DFT results

tetragonal As2Ca2Cl2OTi2 (I4/mmm, no. 139), +1.5% biaxial strain in the (001) plane by PET-OMat-S (machine-learned potential) => volume 20 Å³/atom
rhombohedral C5Hf2Nb2W (R3m, no. 160), +1.6% biaxial strain in the (0001) plane by MACE-MPA-0 (machine-learned potential) => volume 12 Å³/atom
Rb2MnFeC6N6 (Fm-3m) by PET-OMat-S (machine-learned potential) => volume 16 Å³/atom
monoclinic LaSi2Zn (P21/m, no. 11) by DFT-r2SCAN => volume 20 Å³/atom
GePbC (Ima2), at 9 GPa by WC => volume 18 Å³/atom
tetragonal Al3Cu2Pd (P4/mmm, no. 123), +1.6% biaxial strain in the (001) plane by DFT-r2SCAN => volume 14 Å³/atom
tetragonal AgGa5In (P4/mmm, no. 123) by DFT-HSE06 => volume 20 Å³/atom
monoclinic CuGa2Te4 (C2, no. 5) by r²SCAN+rVV10 => volume 29 Å³/atom
LaAgO2 (P63/mmc) by SevenNet-l3i5+D3(BJ) (machine-learned potential) => volume 19 Å³/atom
tetragonal Ag8Ta (I4/mmm, no. 139), at 6 GPa by EAM (force field) => volume 17 Å³/atom
tetragonal AgTi (P4/mmm, no. 123) by EAM (force field) => volume 18 Å³/atom; vs experimental value: volume 17.17 Å³/atom (diffraction)
tetragonal NiO6Sr2Te (I4/m, no. 87) by SevenNet-0+D3(BJ) (machine-learned potential) (remark: not the ground state) => volume 13 Å³/atom; vs experimental value: NiO6Sr2Te (C2/m): volume 12.34 Å³/atom (diffraction)